Computed values

- chalcopyrite CdGeAs2(110) surface, 8.4 Å film: DFT (LDA) (remark: doubtful: it includes the strain energy of another functional's geometry) surface energy γ 0.67 J/m^2
- tetragonal indium gallium antimonide InGa2Sb3(100) surface (#119), 6.6 Å film: DFT-r2SCAN nearest-neighbor distance averaged over all atoms 2.697 Å, film thickness t from the outermost nuclear positions 5.086 Å, minimum distance between any two atoms 2.656 Å
- B2 NiAl(110) surface (#221), 16.2 Å film: DFT-PBEsol workfunction 4.86 eV; vs measured: work function = 4.81 eV (CsCl structure (B2), (110) face, photoemission low-energy cutoff)
- monoclinic ZnSiO3 (#12): DFT-PBE (remark: doubtful) harmonic average of the effective mass of holes over crystal directions 1.139 m_0
- tetragonal indium gallium aluminum nitride In2GaAlN4 (#82): HSE06+D4 theoretical largest energy gap near the Fermi level 1.923 eV, theoretical electronic gap between occupied and empty levels 1.923 eV
- cubic TeSe3 (#229): DFT-PBEsol ρ_calc 6.309 g cm⁻³, nearest-neighbor distance averaged over all atoms 2.884 Å, a-axis length 5.768 Å, average nearest-neighbor distance around Te (CN = 6) 2.884 Å, average nearest-neighbor distance around Se (CN = 6) 2.884 Å
- Ta2NbC3 (Immm), (010) surface, 4.4 Å film: DFT-PBEsol nearest-neighbor distance averaged over all atoms 2.133 Å, film thickness t from the outermost nuclear positions 2.270 Å, minimum distance between any two atoms 2.121 Å
- indium nitride InN, (11-20) facet, 5.4 Å film: PBEsol+D3 theoretical smallest valence-to-conduction band gap at the same k-point 0.369 eV; vs measured: bulk InN (wurtzite, P63mc): band gap = 0.7 eV (298 K, approximate)
- orthorhombic ordered Ta0.75Nb0.25C (#65), lead on the tantalum site (Pb_{Ta}) (site 2 of 2), 1 in 12: r²SCAN+SOC density of electronic states g(E) within roughly 0.4 eV on either side of the Fermi level 0.320 states/eV per atom
- tetragonal tungsten germanide WGe2(100) surface (#139), 14.9 Å film: DFT-PBEsol workfunction 4.83 eV
- monoclinic barium tin sulfide BaSnS2(010) surface (#14), 6.2 Å film: DFT-r2SCAN IP 4.11 eV
- Si7C (P-43m), neutral Cu interstitial, 32-atom cell: GFN1-xTB (tight binding) density of electronic states g(E) within roughly 0.4 eV on either side of the Fermi level 0.226 states/eV per atom
- tetragonal indium aluminum gallium antimonide In4Al3GaSb8 (#119): DFT-PBEsol ρ_calc 5.178 g cm⁻³, nearest-neighbor distance averaged over all atoms 2.711 Å, a-axis length 8.951 Å, length of lattice vector c 12.68 Å, average nearest-neighbor distance around Al (CN = 4) 2.686 Å, average nearest-neighbor distance around Ga (CN = 4) 2.677 Å
- tetragonal potassium lanthanum titanium oxide KLaTi2O6 (#121): HSE03 theoretical smallest valence-to-conduction band gap at the same k-point 3.233 eV
- FeB-type MnB(001) surface, 8.2 Å film: SevenNet-0 (machine-learned potential) surface energy γ 2.65 J/m^2
- orthorhombic ScAlPb4Nb2O12 (#38): MACE-MPA-0 (machine-learned potential) ΔE_f -2.33 eV atom⁻¹